- RbSnP [R3m, rhombohedral]: DFT-r2SCAN computed direct band gap 1.186 eV
- PtNi2Pb [I-4m2]: rMS-RPBEl atomic volume 14.7 Å³/atom
- Zr2PdPt3Al2 [P3m1, trigonal], in the unit cell of Zr2PdNi3Al2: DFT-PBEsol computed E_gap 0.00 eV
- BaSrAu2Ga2Sn4 [Amm2]: DFT-r2SCAN (remark: doubtful) DOS near EF (about ±0.2 eV) 0.349 states/eV per atom
- FeMn4 [I4/m, tetragonal], at 4 GPa: PBEsol+DMFT maximum long-time d-shell magnetic moment in the paramagnetic phase 0.627 μB, maximum equal-time d-shell moment 2.122 μB, quasiparticle mass renormalization 1.786
- CaSb [P6_3/mmc, hexagonal]: DFT-PBEsol C44 25.28 GPa, νH 0.291, longitudinal wave speed cL in a polycrystal 3.972 km/s, isotropic aggregate VS 2.157 km/s, Debye characteristic temperature from elastic data 226.8 K
- In2AlAs3 [C222_1, orthorhombic]: DFT-PBEsol atomic volume 26.2 Å³/atom
- PdNi2AgSn2 [Cmmm, orthorhombic]: MACE-MPA-0 (machine-learned potential) arithmetic mean of the Voigt and Reuss shear moduli 37.91 GPa, Hill-averaged Young's modulus 100.2 GPa, νH 0.322, longitudinal wave speed cL in a polycrystal 4.106 km/s, isotropic aggregate VS 2.103 km/s, Debye characteristic temperature from elastic data 265.8 K
- V2S5 [P2_1/m, monoclinic], (001) in-plane biaxial strain of -0.5%: TPSSh computed E_gap 0.25 eV
- CaRh3SnGe [P-6m2, hexagonal]: PBEsol+SOC (remark: doubtful) DOS near EF (about ±0.2 eV) 0.352 states/eV per atom
- KLaHf2O6 [P4/mmm, tetragonal]: DFT-PBEsol atomic volume 13.7 Å³/atom
- Zr2InN [R3m]: DFT-PBEsol C13 95.63 GPa, C33 241.5 GPa, C44 85.39 GPa, ħω_p (directional average) 3.518 eV, ab-plane unscreened plasma frequency 3.861 eV, bare c-axis plasma frequency ωp,c 2.706 eV
- InGa6As7 [I-4m2, tetragonal]: BEEF-vdW ΔHf -0.32 eV per atom
- wurtzite ZnTe [P63mc], +0.75% biaxial strain in the (10-10) plane: DFT-HSE06 computed E_gap 2.16 eV [experiment: ZnTe (P63mc): band gap = 2.3 eV (nanostructure, micro-photoluminescence of single nanowires at room temperature)]
- Hg2ZnSeTe2 [Cm, monoclinic]: DFT-PBEsol arithmetic mean of the Voigt and Reuss shear moduli 17.08 GPa, Hill-averaged Young's modulus 45.76 GPa, νH 0.340, longitudinal wave speed cL in a polycrystal 3.095 km/s, isotropic aggregate VS 1.525 km/s, Debye characteristic temperature from elastic data 163.7 K
- MoRu3Ge2 [P4/mmm]: rSCAN ΔHf -0.14 eV per atom
- CGe2Si5 [I-42m, tetragonal], +2.25% shear, axes [110] and [001]: HISS computed E_gap 0.99 eV
- In7PAs6 [R3m]: DFT-HSE06 computed E_gap 0.47 eV
- AgInTe2O8 [C2/m, monoclinic], (001) in-plane biaxial strain of +3%: r²SCANh (remark: doubtful: it relaxed to a cell whose proportions differ from the given one's by over 8%) computed E_gap 1.15 eV
- Sr3Al2O6 [I4/mmm, tetragonal], (001) in-plane biaxial strain of +1.6%: PET-OMAD-S+D3(BJ) (machine-learned potential) strain-induced change in total energy 6.235 meV/atom, mean biaxial stress (tension positive) 4.835 GPa
- La2Ti2SiO9 [C2/m]: BEEF-vdW ΔHf -3.31 eV per atom
- CsPbCO3F [P-6m2]: DFT-r2SCAN ΔHf -1.96 eV per atom
- MgZn4S3Se2 [R3m, rhombohedral]: DFT-r2SCAN computed E_gap 2.12 eV
- Na3AgTe [P6_3/m, hexagonal]: DFT-HSE06 computed E_gap 0.00 eV
- MgNiO2 [Pmmm, orthorhombic], under uniaxial strain of -4.5% in the [001] direction, other dimensions fixed: AM05 maximum spin magnetic moment on a single atom 1.130 μB, strain-induced change in total energy 25.30 meV/atom, applied uniaxial stress (σ > 0 for tension) -21.23 GPa
- Mg2AgGaTe4 [I-42m, tetragonal]: HISS C13 35.63 GPa, C33 55.09 GPa, C44 21.39 GPa, νH 0.332, longitudinal wave speed cL in a polycrystal 3.647 km/s, isotropic aggregate VS 1.828 km/s
- HfRuNiSi2 [I-4m2, tetragonal]: MACE-MPA-0 (machine-learned potential) min. optical phonon freq. at Γ (imag. as negative) 97.13 cm^-1
- Sr2PdCu [R3m, rhombohedral]: DFT-PBEsol ΔHf -0.31 eV per atom
- Y5Pb2O12 [C2/m, monoclinic]: MACE-MPA-0 (machine-learned potential) atomic volume 14.8 Å³/atom
- CaTlN [P4/nmm, tetragonal]: DFT-PBEsol ΔHf -0.45 eV per atom
- rhombohedral Bi2Se3 [R-3m, rhombohedral], uniaxial strain ε = -1.2% along [11-20]: HSE06+D3(BJ) (remark: without LO-TO splitting) highest optical phonon frequency at Γ 194 cm^-1 [experiment: unstrained Bi2Se3 (rhombohedral alpha, R-3m): highest zone-centre phonon = 172 cm⁻¹ (single crystal, Raman spectroscopy)]
- Be5CdTe6 [P31m, trigonal]: DFT-PBEsol atomic volume 23.7 Å³/atom